Simulation summary

Formula & Symmetry & System & Theory & Remark & Result & experiment \\
\hline
Cu7Rh & P2/m & - & DFT-PBEsol & - & DOS within ~0.2 eV of E_F 0.500 states/eV per atom & - \\
CoNi3 & I4/mmm & - & DFT-PBEsol & - & aggregate shear-wave velocity V_S 3.515 km/s; Debye temperature from elastic constants 534.6 K & - \\
BaLa2MgS5 & I4/mcm & +1% uniaxial strain along [110] & PET-OMAD-S (machine-learned potential) & - & strain energy 0.373 meV/atom; axial stress under uniaxial loading (tensile positive) 0.528 GPa & - \\
Ti6PtIn & Pm-3 & at 3 GPa & MACE-MPA-0 (machine-learned potential) & - & atomic volume 16.4 Å³ per atom & - \\
CdPb3S4 & P-43m & - & TASK & - & photon energy at which the absorption coefficient reaches 10 μm⁻¹ 3.202 eV; R(589 nm) 17.60 %; refractive index at a wavelength of 589 nm 2.446; optical constant k at λ = 589 nm 0.000; refractive index at a wavelength of 193 nm 1.557; optical constant k at λ = 193 nm 2.227 & - \\
Bi2GeO5 & Cmc2_1 & -1.2% uniaxial strain parallel to [010] & MACE-MPA-0 (machine-learned potential) & - & atomic volume 15.1 Å³ per atom & unstrained Bi2GeO5 (Cmc21): volume 14.46 Å³/atom (diffraction) \\
Cu2La3 & I4/mmm & - & DFT (LDA) & - & theoretical energy gap 0.00 eV & - \\
Ge4SeTe3 & Pm & at 4 GPa & PET-MAD-S 1.6 (machine-learned potential) & - & atomic volume 24.4 Å³ per atom & - \\
GePd3SiTi & P-6m2 & - & DFT-r2SCAN & - & formation energy from the elements -0.44 eV per atom & - \\
BaIn4IrRh2 & R-3m & under biaxial strain of +1.5% in the (11-20) plane & PET-OMAD-S (machine-learned potential) & - & atomic volume 22.4 Å³ per atom & - \\
Co4PtCu4 & I4/mmm & - & MACE-MPA-0 (machine-learned potential) & - & formation energy from the elements 0.07 eV per atom & - \\
CaHfK2Se4 & P2/m & - & WC & doubtful: it includes the strain energy of another functional's geometry & formation energy from the elements -1.51 eV per atom & - \\